Calculated properties

Formula  Symmetry  Case  Functional  Result  measured
Nb3ReCo2  Fmm2  -  PBEsol  ξ_clean 32 nm; λ⟨ω²⟩ 305 meV²; superconducting gap variation over the Fermi surface 29 %; London penetration depth λ_L in the clean limit 74 nm; Allen–Dynes logarithmic average frequency 17.1 meV; clean-limit depairing current density 58 MA/cm²  -
lanthanum sulfide iodide (LaSI)  P2_1/c, monoclinic  -  r2SCAN  volume 32.5 Å^3/atom  -
ordered K0.25Na0.75S  Pmm2, orthorhombic  -  r2SCAN  volume 24.6 Å^3/atom  -
CoSr2H6  Fm-3m, cubic  -  r2SCAN  site magnetic moment (max.) 0.52 μB; saturation magnetic polarisation J_s 0.00 T; absolute value of the spin polarization at E_F 0.0 %; energy gain of the FM state over the most stable alternative spin configuration -29.5 meV per magnetic atom  -
GaMgBa  P-62m, hexagonal  -  r2SCAN  magnetic moment 0.00 μ_B/atom  -
ordered PbI1.5Br0.5  Pmn2_1, orthorhombic  -  r²SCAN+rVV10  volume 36.1 Å^3/atom  -
Al3CuPd2  P-3m1, trigonal  -  r2SCAN  ρ_calc 7.17 g/cm3; decomposition energy ΔE_d (compound minus competing phases) 16 meV/atom; cohesive energy 4.50 eV atom⁻¹; DOS at the Fermi level 0.21 per eV per atom  -
YB2C  P4_2/mbc, tetragonal  -  r²SCAN+rVV10  heat of formation -0.63 eV atom⁻¹  -
AuICl2  P3_121, trigonal  -  r²SCAN+D4  heat of formation -0.24 eV atom⁻¹  -
Cu2LaNaSb2  P-6m2, hexagonal  -  linear response in PBEsol  electron-phonon coupling constant λ 0.25  -
Lu2O2S  P-3m1  -  r2SCAN  average electron effective mass 0.66 m_0  -
Li2TiS3  C2/c  -  r²SCAN, of the electrons alone, at long wavelengths  n 3.260; birefringence magnitude 0.564  -
RaGa2O4  I-4  -  r2SCAN  ρ_calc 5.87 g/cm3; cohesive energy 4.99 eV atom⁻¹  -
Ga8Pt4Li  Pm-3m, cubic  -  r2SCAN  heat of formation -0.64 eV atom⁻¹  -
HfAgCsS3  Cmcm, orthorhombic  -  r²SCAN, of the electrons alone, at long wavelengths  birefringence magnitude 0.623; n 2.498  -
ZrGeSi  Cmcm, orthorhombic  -  r2SCAN  volume 17.5 Å^3/atom  -
InGa2S3  Cm  -  r2SCAN  ρ_calc 4.02 g/cm3; decomposition energy ΔE_d (compound minus competing phases) 14 meV/atom; cohesive energy 3.56 eV atom⁻¹  -
lithium borohydride (LiBH4)  P4_2/nmc, tetragonal  -  r2SCAN  heat of formation -0.34 eV atom⁻¹  LiBH4 (Pnma): formation enthalpy = -186.6 kJ/mol (298 K)
AlCaTeBr3  P3m1, trigonal  temperature: 300, carriers: holes, doping: 19  r²SCAN's bands with HSE06's correction to the gap (with spin-orbit coupling)  theoretical band-gap energy (incl. SOC) 3.23 eV  -
Pb2C  P42/mnm  -  rev-vdW-DF2  volume 23.5 Å^3/atom  -
SnCrTlS4  P2/m, monoclinic  -  r²SCAN+rVV10, averaged at 300 K  ⟨m_h*⟩ 0.53 m_0  -
strontium fluoride (SrF2)  P-62m, hexagonal  -  r2SCAN  volume 14.5 Å^3/atom  SrF2 (Fm-3m): volume = 16.26 Å³/atom (diffraction)
Pt2TeCl2  Ibam, orthorhombic  -  HSE06  theoretical band gap 1.99 eV  -
LaBr4O2(ClO2)  P1  -  r²SCAN+rVV10  volume 21.2 Å^3/atom  -
Au3Ba2K  P-3m1, trigonal  -  r²SCAN, for the best-conducting or the mean polarisation  lowest plasmon energy (best-conducting or mean polarization) 9.27 eV  -
AlSbO4  Cmmm  -  HSE06  theoretical direct band gap 3.95 eV; ρ_calc 5.80 g/cm3; decomposition energy ΔE_d (compound minus competing phases) 8 meV/atom  -
BiTlAu2  Amm2, orthorhombic  -  r2SCAN  volume 24.1 Å^3/atom  -
SiHBr  C2/m  -  r²SCAN+D4  ρ_calc 2.73 g/cm3  -
Pt2MgCa3  P2_1/m, monoclinic  -  r²SCAN+rVV10  volume 23.4 Å^3/atom  -
IrTcZr2  Fm-3m, cubic  -  r2SCAN  heat of formation -0.79 eV atom⁻¹  -
Li7Mn2O2F7  I4/mmm  -  r²SCAN+U  ρ_calc 3.31 g/cm3; decomposition energy ΔE_d (compound minus competing phases) 41 meV/atom  -
BaIn2Br4  Pmn21  -  r²SCAN+rVV10, averaged at 300 K  ⟨m_h*⟩ 0.86 m_0  -